Computed values

According to DFT-PBEsol, the neutral point defect S_{i} in trigonal Mg2Pb3SnS6 (space group P3m1, no. 156) (periodic cell with 36 atoms) has a calculated E_LUMO − E_HOMO of 0.000 eV.
According to DFT (LDA), hexagonal Ag6GaSn (space group P-6m2, no. 187) has a density of electronic states g(E) within roughly 0.4 eV on either side of the Fermi level of 0.304 states/eV per atom.
According to DFT-PBEsol, a 2D sheet of ordered In0.75Ga0.25Se0.75Te0.125S0.125 has a ΔEf of -0.46 eV atom⁻¹.
According to DFT-PBE, a (001)-oriented monoclinic ScLuO3 surface (space group C2/m, no. 12) (17.6 Å thin film) has a surface energy γ of 0.93 J m-2.
According to DFT-PBE, a (001)-oriented B1 YBi surface (18.7 Å thin film) has a WF of 4.04 eV.
According to SevenNet-0 (machine-learned potential), a (100)-oriented tetragonal ordered Ga0.6Al0.4As0.6Sb0.4 surface (space group I-4m2, no. 119) (4.2 Å thin film) has a surface energy γ of 0.37 J m-2.
At the DFT-PBE level, a neutral Ga vacancy in GaF3 (space group R-3c) (32-atom cell) shows a net spin magnetic moment per cell of 3 μ_B and a maximum spin magnetic moment on a single atom of 0.369 μ_B.
According to PET-OMat-S (machine-learned potential), rhombohedral ordered BiTe0.5Se0.5 (space group R-3m, no. 166) has an elastic constant C44 of 35.19 GPa, a Poisson's ratio (Hill) of 0.356, a polycrystalline longitudinal elastic wave velocity vl of 2.814 km/s, an aggregate shear-wave velocity VS of 1.332 km/s and a Debye temperature from elastic constants of 142.8 K.
According to hybrid DFT (HSE06), a 2D sheet of ordered BiSbSe0.5S0.5Te2 (remark: doubtful) has an ionization potential (IP) of 6.13 eV.
As measured, GaSb (P63mc) has a band gap of 0.84 eV (nanostructure, monochromated valence EELS onset). According to r2SCAN+D4, 2H-GaSb has a calculated lowest direct band-gap energy E_dir of 0.447 eV.
According to TASK, Ti4Ni3PtSi4 (space group P-43m) has a reciprocal of the direction-averaged inverse hole effective mass of 0.762 m_0.
At the DFT-PBE level, tetragonal SrSnP (space group P4/nmm, no. 129) (remark: doubtful: the average over energy may be far from the value at the Fermi level itself, and can even change the other way) shows a density of electronic states g(E) within roughly 0.4 eV on either side of the Fermi level of 0.256 states/eV per atom.
At the DFT (LDA) level, monoclinic HfSn3Zr4S16 (space group C2/m, no. 12) (remark: doubtful: it includes the strain energy of another functional's geometry) shows a ΔE_mix vs. P2/m HfZrS4 and P2/m SnZrS4 of 8.109 meV/atom.
At the rSCAN level, hexagonal Cs3OI (space group P63/mmc, no. 194) (remark: doubtful) shows a reciprocal of the direction-averaged inverse hole effective mass of 3.536 m_0.
In experiments on YNbO4 (monoclinic fergusonite, C2/c), the band gap is 4.55 eV (powder, UV-vis diffuse reflectance). At the DFT-PBE level, monoclinic YNbO4 (space group P21, no. 4) shows a calculated bandgap of 2.86 eV.
At the DFT-PBE level, a neutral W vacancy in WO3 (space group Pm-3m) (32-atom cell) shows a calculated E_LUMO − E_HOMO of 0.000 eV.